DFT results

compound, symmetry, case, theory, result, measured
Ca₂LiGa₃Al₄, No. 115, -, WC, average volume per atom 19.9 Å³ per atom, -
C₁₀H₂₄N₂NiO₆, No. 5, at 1 GPa, TASK, magnetization M 0.05 μB per atom, -
InSbSe₄, No. 12, -, TASK, average DOS within approximately ±0.2 eV of the Fermi level 0.424 states/eV per atom, -
Ce₂CuO₄, No. 139, -, DFT (LDA), magnetization M 0.15 μB per atom, -
La2Hf2O5Se2, I4/mmm, -, DFT (r2SCAN), cell parameter a 4.051 angstrom; c 24.73 angstrom; ρ_calc 7.142 g/cm³; avg. NN distance rNN 2.306 angstrom, -
Na₂SnF₆, No. 162, -, DD-r²SCANH, calculated electronic band gap 11.64 eV, -
1T-HfSe₂, No. 164, [0001] axis strained uniaxially by -1.5%, rev-vdW-DF2, elastic strain energy 0.820 meV per atom; uniaxial normal stress (compression negative) -0.662 GPa, -
C₄H₅N₃O₅, No. 2, under biaxial strain of +0.75% in the (001) plane, r²SCAN+D3(BJ), average volume per atom 9.4 Å³ per atom, "unstrained C4H5N3O5 (P-1): volume 9.84 Å³/atom (170 K, diffraction)"